{"formula": "CSTi2 MAX phase", "xc": "r²SCAN+rVV10", "polycrystalline shear modulus G [GPa]": 144, "effective isotropic Young modulus Y [GPa]": 346, "polycrystalline Poisson's ratio ν": 0.202, "elastic stiffness c11 [GPa]": 358, "elastic stiffness c12 [GPa]": 104, "elastic stiffness c13 [GPa]": 108, "experiment": "shear modulus 125 GPa (hexagonal 211 MAX phase, ceramic, 300 K, ultrasonic echo-pulse), Young's modulus 290 GPa (211 MAX phase), Poisson's ratio 0.16 (ultrasonic pulse-echo sound velocities)"}
{"formula": "rocksalt EuS", "xc": "revPBE", "polycrystalline shear modulus G [GPa]": 36.2, "effective isotropic Young modulus Y [GPa]": 86.2, "polycrystalline Poisson's ratio ν": 0.191, "elastic stiffness c11 [GPa]": 117, "elastic stiffness c12 [GPa]": 11.2, "elastic stiffness c13 [GPa]": 11.2, "experiment": "C11 130 GPa (ultrasonic velocity), C12 11 GPa (cubic, 77 K)"}
{"formula": "rock-salt SmTe", "sg": "Fm-3m", "case": "4f electrons in the valence", "xc": "B3LYP", "polycrystalline shear modulus G [GPa]": 21.6, "effective isotropic Young modulus Y [GPa]": 52.6, "polycrystalline Poisson's ratio ν": 0.218, "elastic stiffness c11 [GPa]": 73.4, "elastic stiffness c12 [GPa]": 9.9, "elastic stiffness c13 [GPa]": 9.9}
{"formula": "skutterudite As3Co", "sg": "Im-3", "xc": "PBE+D3", "polycrystalline shear modulus G [GPa]": 90.2, "effective isotropic Young modulus Y [GPa]": 218, "polycrystalline Poisson's ratio ν": 0.210, "elastic stiffness c11 [GPa]": 265, "elastic stiffness c12 [GPa]": 55.5, "elastic stiffness c13 [GPa]": 55.5}
{"formula": "CeCoIn5", "sg": "P4/mmm", "xc": "r²SCAN+D4", "polycrystalline shear modulus G [GPa]": 42.5, "effective isotropic Young modulus Y [GPa]": 105, "polycrystalline Poisson's ratio ν": 0.242, "elastic stiffness c11 [GPa]": 124, "elastic stiffness c12 [GPa]": 28.2, "elastic stiffness c13 [GPa]": 44.3}
{"formula": "hexagonal B2Mg", "xc": "AM05", "polycrystalline shear modulus G [GPa]": 124, "effective isotropic Young modulus Y [GPa]": 292, "polycrystalline Poisson's ratio ν": 0.179, "elastic stiffness c11 [GPa]": 432, "elastic stiffness c12 [GPa]": 60.7, "elastic stiffness c13 [GPa]": 38.9, "experiment": "shear modulus 115.6 GPa (polycrystal, 295 K, resonant ultrasound spectroscopy), Young's modulus 385 GPa (single crystal, 60 mN load, inclusion grains in sintered sample, nanoindentation), Poisson's ratio 0.181 (ceramic, resonant ultrasound spectroscopy)"}
{"formula": "α-NiS", "xc": "RPBE", "polycrystalline shear modulus G [GPa]": 23.8, "effective isotropic Young modulus Y [GPa]": 65.7, "polycrystalline Poisson's ratio ν": 0.383, "elastic stiffness c11 [GPa]": 147, "elastic stiffness c12 [GPa]": 84.5, "elastic stiffness c13 [GPa]": 57.3}
{"formula": "rutile MgF2", "sg": "P42/mnm", "xc": "RPBE", "polycrystalline shear modulus G [GPa]": 46.4, "effective isotropic Young modulus Y [GPa]": 117, "polycrystalline Poisson's ratio ν": 0.259, "elastic stiffness c11 [GPa]": 113, "elastic stiffness c12 [GPa]": 64.9, "elastic stiffness c13 [GPa]": 50.5, "experiment": "shear modulus 54.7 GPa (298 K, ultrasonic pulse superposition), Young's modulus 142 GPa (polycrystal, 293 K, hot pressed), Poisson's ratio 0.269, C11 140.2 GPa (sellaite, single crystal), C12 88 GPa (single crystal), C13 62.9 GPa (sellaite, single crystal)"}